Simulation summary

Within optPBE-vdW, Mg3Ni2PdGa3 (space group P-6) (remark: doubtful: it relaxed to a cell whose proportions differ from the given one's by over 8%) is found to have a N(E) within ~0.2 eV of EF of 0.455 states/eV per atom.
Within PBEsol, AlCd3Ni4 (space group I4/mmm) (lattice fixed to that of Pd4Cd3Al) is found to have a N(E) within ~0.2 eV of EF of 0.576 states/eV per atom, a modulus of rigidity (Hill average) of 26.15 GPa, a Hill-averaged Young's modulus of 68.71 GPa, a c11 of 96.21 GPa, a c12 of 36.16 GPa and a c13 of 52.75 GPa.
Within r2SCAN, Cu2Ba2PSbF2 (space group P4mm) is found to have a N(E) within ~0.2 eV of EF of 0.336 states/eV per atom.
Within PBEsol, TaHf2Ge6 (space group C222) is found to have a N(E) within ~0.2 eV of EF of 0.284 states/eV per atom.
Within r2SCAN, AlMnB (space group Cmmm) is found to have a N(E) within ~0.2 eV of EF of 0.369 states/eV per atom.
Within TPSS, VNbTi2Si4 (space group Pmmm) (under biaxial strain of -4.5% in the (010) plane) is found to have a N(E) within ~0.2 eV of EF of 0.442 states/eV per atom.
Within r2SCAN, MnLu6As2 (space group P-62m) (lattice fixed to that of Sc6MnAs2) is found to have a N(E) within ~0.2 eV of EF of 0.648 states/eV per atom.
rhombohedral Bi (space group R-3m) (+1.5% shear strain between [1-100] and [11-20]) was studied in HSE06 (remark: doubtful: the k-mesh, or the interpolation on it, may be too coarse), where its N(E) within ~0.2 eV of EF equals 0.048 states/eV per atom.
Within TM, iron disilicide (space group C2/m) is found to have a N(E) within ~0.2 eV of EF of 0.340 states/eV per atom and a relative total energy (Cmce phase taken as zero) of 65.55 meV per atom.
Cd2Mn (space group P4/mmm) was studied in LDA (remark: not the ground state), where its N(E) within ~0.2 eV of EF equals 0.832 states/eV per atom, its mean Fermi velocity ⟨vF⟩ equals 4.152 10⁵ m/s, its spin polarization ratio near the Fermi energy equals -47.02 % and its highest spin moment of any atom equals 3.129 μ_B.
Within WC, ReZnPb2O6 (space group I4/m) is found to have a N(E) within ~0.2 eV of EF of 0.434 states/eV per atom, a spin polarization ratio near the Fermi energy of 20.53 % and a highest spin moment of any atom of 0.290 μ_B.
dihafnium sulfide (space group P63/mmc) (+2.25% shear, axes [0001] and [11-20]) was studied in r2SCAN+SOC (remark: doubtful), where its N(E) within ~0.2 eV of EF equals 0.446 states/eV per atom.
Pd4Pt2ZrHf (space group P4/mmm) (under biaxial strain of -0.8% in the (110) plane) was studied in vdW-DF3-opt2 (remark: doubtful: the average over energy may be far from the value at the Fermi level itself, and can even change the other way), where its N(E) within ~0.2 eV of EF equals 0.291 states/eV per atom.
Ta4AuC2As (space group P-6m2) (+1.6% biaxial strain in the (0001) plane, other dimensions held) was studied in r2SCAN+rVV10 (remark: doubtful: the average over energy may be far from the value at the Fermi level itself, and can even change the other way), where its N(E) within ~0.2 eV of EF equals 0.304 states/eV per atom.
Pt3Si (space group C2/m) (under biaxial strain of -3% in the (100) plane) was studied in TM, where its N(E) within ~0.2 eV of EF equals 0.302 states/eV per atom.
Within BEEF-vdW, AgFe8 (space group I4/mmm) (ferromagnetic) is found to have a N(E) within ~0.2 eV of EF of 0.832 states/eV per atom, a spin polarization ratio near the Fermi energy of -60.63 % and a highest spin moment of any atom of 2.591 μ_B.
Within PBEsol, CoNiCu5 (space group Cm) is found to have a N(E) within ~0.2 eV of EF of 0.769 states/eV per atom, a spin polarization ratio near the Fermi energy of -39.43 % and a highest spin moment of any atom of 1.439 μ_B.
Zr2WSi2 (space group P4/mbm) (+2.4% biaxial strain in the (001) plane) was studied in r2SCAN, where its N(E) within ~0.2 eV of EF equals 0.302 states/eV per atom, its E_strained − E_unstrained equals 20.67 meV per atom and its average in-plane stress (σxx + σyy)/2 (tensile > 0) equals 7.818 GPa.
Within OFR2, PbHgLa (space group P63mc) (lattice fixed to that of EuHgPb) is found to have a N(E) within ~0.2 eV of EF of 0.911 states/eV per atom.
Within r2SCAN, manganese aluminium boride MAB phase (space group Cmmm) (+2.4% (100) biaxial strain, out-of-plane dimension fixed) is found to have a N(E) within ~0.2 eV of EF of 0.350 states/eV per atom, a spin polarization ratio near the Fermi energy of 65.63 % and a highest spin moment of any atom of 0.572 μ_B. In the lab, unstrained Mn2AlB2 (Cmmm) shows an ordered moment of 0.71 μB (for Mn, at 1.6 K, by neutron diffraction).
Within PBEsol, SnCu6Ge (space group P4/mmm) is found to have a N(E) within ~0.2 eV of EF of 0.315 states/eV per atom, a modulus of rigidity (Hill average) of 45.47 GPa, a Hill-averaged Young's modulus of 123.0 GPa, a c11 of 186.8 GPa, a c12 of 110.6 GPa and a c13 of 117.3 GPa.
Within r2SCAN-L, Zr2N2Te (space group P-3m1) (+1.5% uniaxial strain along [11-20], other dimensions held) is found to have a N(E) within ~0.2 eV of EF of 0.115 states/eV per atom.
titanium tritelluride (space group P4/mmm) (under biaxial strain of -2% in the (110) plane) was studied in r2SCAN, where its N(E) within ~0.2 eV of EF equals 0.498 states/eV per atom, its mean Fermi velocity ⟨vF⟩ equals 7.546 10⁵ m/s, its spin polarization ratio near the Fermi energy equals 46.93 %, its highest spin moment of any atom equals 1.647 μ_B, its E_strained − E_unstrained equals 11.09 meV per atom and its average in-plane stress (σxx + σyy)/2 (tensile > 0) equals -2.864 GPa.
Cr2Ti2HfN5 (space group R3m) (under biaxial strain of +1.6% in the (0001) plane) was studied in HSE12, where its N(E) within ~0.2 eV of EF equals 0.131 states/eV per atom, its spin polarization ratio near the Fermi energy equals -23.74 %, its highest spin moment of any atom equals 2.627 μ_B, its E_strained − E_unstrained equals 9.038 meV per atom and its average in-plane stress (σxx + σyy)/2 (tensile > 0) equals 9.188 GPa.